With r2SCAN+rVV10, we obtain for Zn2Mn2As2Te [I-4m2, #119] a density of 5.56 g/cm3, an energy relative to competing phases of 37 meV atom⁻¹ and a cohesive energy of the solid of 3.08 eV atom⁻¹.
Calculations on MnCuNaTe2 [P-6m2, #187] with r2SCAN yield a density of 5.09 g/cm3 and a cohesive energy of the solid of 3.14 eV atom⁻¹.
Calculations on Cu2ZnO3 [I-4m2] with r2SCAN yield a density of 5.98 g/cm3, an energy relative to competing phases of 39 meV atom⁻¹ and a cohesive energy of the solid of 3.98 eV atom⁻¹.
Calculations on Cs2Te [P42/mnm, #136] with r2SCAN yield a density of 2.97 g/cm3 and a cohesive energy of the solid of 2.33 eV atom⁻¹. As measured, Cs2Te (Pnma) has a density of 4.3 g/cm³ (pycnometric).
With r2SCAN, we obtain for MnV3B2 [Amm2, #38] (NM calculation) a density of 6.39 g/cm3, a cohesive energy of the solid of 5.54 eV atom⁻¹ and a DOS at EF of 0.39 per eV per atom.
With r2SCAN, we obtain for C14 Ni3Nb2Si a formation energy per atom of -0.50 eV atom⁻¹.
With PBEsol+DMFT at 600 K, we obtain for RuKO3 [Pm-3m, #221] (double counting: following, kelvin: 600) a relative DMFT spectral weight of the magnetic ions at the poorer gap edge (taken as 0 for no gap or a gap set by a wide band) of 0.0 %.
With HSE06, we obtain for 2H-GaAgO2 a theoretical energy band gap of 2.06 eV. Measurements on GaAgO2 (3-layer polytype, R-3m) find a band gap of 2.5 eV (powder, diffuse reflectance).
Calculations on Zr3O4Te2 [P4/nmm, #129] with r2SCAN+rVV10 yield a shear modulus μ of 47 GPa and an elastic modulus (E) of 116 GPa.
Calculations on Sc3Hg2K3O8 [P-1, #2] with HSE06 yield a theoretical energy band gap of 3.68 eV.
Calculations on RbGeSi2As3 [Cmc21, #36] with HSE06 yield a theoretical energy band gap of 1.61 eV.
Calculations on FeHPO3 [Pmn21, #31] with r2SCAN+U yield a maximum on-site magnetic moment of 3.39 Bohr magnetons, a saturation magnetization of 0.00 T and an E(lowest non-FM order) − E(FM) of -8.3 meV per magnetic atom.
Calculations on Ni4Ba3O12 [P-6m2, #187] with r2SCAN yield a theoretical energy band gap of 0.00 eV.
Calculations on Lu2GeMoO8 [I-4, #82] with r2SCAN yield a magnetic moment per atom of 0.00 μB/atom.
With r2SCAN linear response, mean field, we obtain for PdKF3 [Pm-3m, #221] (transition: Néel) a mean-field Néel temperature T_N from linear-response theory of 1102 K.
With r2SCAN+rVV10, we obtain for Sr2RaI6 [P31m, #157] a density of 5.05 g/cm3, an energy relative to competing phases of 29 meV atom⁻¹ and a cohesive energy of the solid of 3.54 eV atom⁻¹.
With r2SCAN+rVV10, we obtain for LiEuInS3 [Cmcm] an average volume per atom of 21.6 Å3/atom.
Calculations on Bi2PbSr4Ba [I-4m2, #119] with r2SCAN yield a magnetic moment per atom of 0.00 μB/atom.
With r2SCAN, we obtain for Er4Ra3O9 [R3, #146] (remark: 4f levels left out) a theoretical energy band gap of 3.81 eV.
With r2SCANh, we obtain for Al2ZnGeP4 [P-42m, #111] a theoretical energy band gap of 1.24 eV.
With r2SCAN+rVV10, we obtain for Cs2CuGaCl6 [Fm-3m] a density of 4.16 g/cm3, an energy relative to competing phases of 58 meV atom⁻¹ and a cohesive energy of the solid of 3.31 eV atom⁻¹.
Calculations on ZrMgSb [P4/nmm, #129] with PBE yield a magnetic moment per atom of 0.00 μB/atom.
Calculations on Cu2CaTeBr2 [P-3m1, #164] with HSEsol yield an average volume per atom of 26.6 Å3/atom.
With r2SCAN+U, we obtain for TcMnF6 [Fm-3m, #225] a ferromagnetic stabilization energy at fixed geometry of -3.5 meV per magnetic atom, a change in E_AFM − EFM per 1% volume expansion of 0.62 meV per magnetic atom, a ferromagnetic moment size normalised to that in the antiparallel configuration of 1.01 and a relative volume difference between parallel and antiparallel spin alignments (parallel minus antiparallel) of 0.19 %.